r2SCAN gives Sc2Rh5B2Te (space group P4/mbm) a magnetic moment per atom of 0.0 μB per atom.
r2SCAN+U gives Sr2NiFeO6 (space group Fm-3m, #225) a magnetic moment per atom of 0.5 μB per atom. Experiment gives SrFe0.5Ni0.5O3 (alloy, Pm-3m) a saturation moment per atom of 0.36 μB (5 K, SQUID magnetometry).
r2SCAN+rVV10 predicts that potassium trichlorocadmate (KCdCl3) (space group Pnma, #62) has a magnetic moment per atom of 0.0 μB per atom.
r2SCAN gives caesium dithionate (Cs2S2O6) (space group P6_3mc, #186) a magnetic moment per atom of 0.0 μB per atom.
r2SCAN predicts that SrIrGa (space group P4/nmm, #129) has a magnetic moment per atom of 0.0 μB per atom.
PBE predicts that Pa3O4N2Br (space group R-3m, #166) has a magnetic moment per atom of 0.0 μB per atom.
r2SCAN predicts that CaDy4Pd2Bi (space group I4/mcm, #140) (remark: 4f moments left out) has a magnetic moment per atom of 0.0 μB per atom.
r2SCAN+rVV10 predicts that strontium orthovanadate (Sr3V2O8) (space group R-3m, #166) has a magnetic moment per atom of 0.0 μB per atom.
r2SCAN gives NdNiPbSn (space group Cmcm, #63) (remark: 4f moments left out) a magnetic moment per atom of 0.0 μB per atom.
r2SCAN predicts that Na3LiMo2O8 (space group P4332) has a magnetic moment per atom of 0.0 μB per atom.
r2SCAN predicts that GeVSe (space group P4/nmm, #129) has a magnetic moment per atom of 0.0 μB per atom.
r2SCAN gives CsYZnSe3 (space group Cmcm, #63) a magnetic moment per atom of 0.0 μB per atom.
r2SCAN predicts that trisodium orthonitrate (Na3NO4) (space group P2_1, #4) has a magnetic moment per atom of 0.0 μB per atom.
PBEsol predicts that Rh4Pt2AuBe3 (space group P4mm) has a magnetic moment per atom of 0.0 μB per atom.
r2SCAN gives KVN2 (space group P4/nmm, #129) a magnetic moment per atom of 0.0 μB per atom.
r2SCAN+rVV10 gives distrontium diphosphate (Sr2P2O7) (space group C2/c, #15) a magnetic moment per atom of 0.0 μB per atom.
r2SCAN predicts that Ba4Pd11Cd2H2 (space group R-3m) has a magnetic moment per atom of 0.0 μB per atom.
r2SCAN gives Hf2Pd (space group I4/mmm, #139) a magnetic moment per atom of 0.0 μB per atom.
PBE gives LuCu2Si2 (space group I4/mmm) a magnetic moment per atom of 0.0 μB per atom.
r2SCAN+rVV10 predicts that KLaSiSe4 (space group P21) has a magnetic moment per atom of 0.0 μB per atom.
r2SCAN+rVV10 gives NaPt3O4 (space group Pm-3n, #223) a magnetic moment per atom of 0.0 μB per atom.
r2SCAN gives VNiPd6 (space group Pm, #6) a magnetic moment per atom of 0.0 μB per atom.
r2SCAN+rVV10 gives Li4IrRe3O8F16 (space group Pmm2, #25) (remark: the magnetic order is undecided) a magnetic moment per atom of 0.1 μB per atom.
r2SCAN predicts that Ni3Ir5 (space group P-4m2, #115) has a magnetic moment per atom of 0.0 μB per atom.
r2SCAN+rVV10 predicts that Ag2ZnIBr3 (space group R-3m, #166) has a magnetic moment per atom of 0.0 μB per atom.
r2SCAN predicts that MgNi2 (space group Fd-3m, #227) has a magnetic moment per atom of 0.2 μB per atom.
r2SCAN+rVV10 predicts that RbNaO (space group P4/nmm, #129) has a magnetic moment per atom of 0.0 μB per atom.
r2SCAN gives VIrGe (space group Pnma, #62) a magnetic moment per atom of 0.0 μB per atom.
r2SCAN predicts that Na2Cd(CO3)2 (space group R-3, #148) has a magnetic moment per atom of 0.0 μB per atom.
r2SCAN predicts that Mg4Rh3PtGa (space group I4mm, #107) has a magnetic moment per atom of 0.0 μB per atom.
r2SCAN predicts that InGaTeO6 (space group P312, #149) has a magnetic moment per atom of 0.0 μB per atom.
PBE gives Ba7Ag4Ge6 (space group Cmmm, #65) a magnetic moment per atom of 0.0 μB per atom.